crystal & symmetry & case & expt. & method & remark & result \\
\hline
U$_{3}$BC$_{3}$ & P4/nmm & - & - & DFT-PBE & - & volume 14 Å³ per atom \\
TlNiSb2O8 & Immm & - & - & DFT-r2SCAN & - & formation energy -1.2 eV per atom \\
HgBr$_{2}$ & C2/m & - & - & r2SCAN+D4 & - & magnetic moment 0.0 μB per atom \\
Cs$_{2}$NiI$_{4}$ & Cmcm & - & - & r2SCAN+rVV10 fit to orders, mean field & - & mean-field Néel temperature by the fit to orders 86 K \\
Sr$_{3}$Tm$_{2}$O$_{6}$ & R3 & - & - & DFT-HSE06 & 4f levels left out & calculated band gap 5.0 eV \\
MoN & R-3m & - & MoN (P63mc): volume 10.01 Å³/atom (diffraction) & DFT-r2SCAN & - & volume 10 Å³ per atom \\
La$_{3}$HgN & Imma & without spin polarization & - & DFT-r2SCAN & - & bulk modulus 69 GPa \\
FeNi5 & R32 & - & - & DFT-r2SCAN & - & volume 11 Å³ per atom \\
CsKFe4O7 & P312 & - & - & DFT-HSE06 & - & volume 13 Å³ per atom \\
Y$_{3}$AlO$_{6}$ & R$\bar{3}$ & - & - & r2SCANh & - & calculated least direct gap 6.16 eV; density 4.99 g/cm³; energy above competing phases 61 meV/atom \\
SrNi$_{2}$P$_{4}$ & Fddd & - & - & DFT-PBE & - & magnetic moment 0.0 μB per atom \\
Sb$_{2}$S$_{3}$ & Cm & - & - & DFT-r2SCAN & - & magnetic moment 0.0 μB per atom \\
TlInO$_{2}$ & Ima2 & - & - & r2SCAN+rVV10 & - & volume 18 Å³ per atom \\
SrH2 & Fm-3m & - & SrH2 (distorted PbCl2 type, Pnma): density 3.27 g/cm³ & HSEsol & - & calculated least direct gap 3.80 eV; density 3.05 g/cm³; energy above competing phases 34 meV/atom \\
Cs$_{2}$FeIF$_{6}$ & P4/m & - & - & r2SCAN+U & - & largest atomic moment 4.05 μB; magnetisation 0.00 T; lead of parallel spins over the best other order -37 meV per magnetic atom \\
Li$_{2}$Mo$_{3}$N$_{2}$S$_{4}$ & Cm & - & - & r2SCAN+rVV10 & - & density 4.93 g/cm³; cohesive energy 4.89 eV/atom \\
CaRh$_{5}$Ge$_{3}$ & Cmcm & - & - & DFT-r2SCAN & - & volume 17 Å³ per atom \\
NaAlS$_{2}$ & R$\bar{3}$m & - & - & DD-RSH-CAM & - & calculated excess of the least direct gap over the band gap by DD-RSH-CAM 0.55 eV \\
Al$_{2}$Cr$_{2}$S$_{5}$ & P$\bar{3}$m1 & - & - & DFT-r2SCAN & - & largest atomic moment 3.41 μB; magnetisation 0.00 T; size of the spin polarisation at Fermi level 0.0 % \\
(SClF$_{2}$)(AsF$_{6}$) & P2$_{1}$ & - & - & r2SCAN+D4 & - & density 2.97 g/cm³; energy above competing phases 10 meV/atom \\
BaAgCuO$_{4}$ & Amm2 & - & - & DFT-HSE06 & - & calculated band gap 2.5 eV \\
K$_{2}$Pb$_{2}$S$_{3}$ & I2$_{1}$3 & - & - & r2SCAN+rVV10 & - & density 4.68 g/cm³; cohesive energy 3.42 eV/atom \\
KGaTe$_{2}$ & I4/mcm & - & - & Slack's formula on r2SCAN+rVV10's elastic constants & - & lattice thermal conductivity at 300 K by Slack's formula 2.5 W/(m K) \\
Lu$_{4}$O$_{5}$S & C2/c & - & - & DD-RSH-CAM with spin-orbit coupling & - & calculated excess of the least direct gap over the band gap by DD-RSH-CAM 0.00 eV \\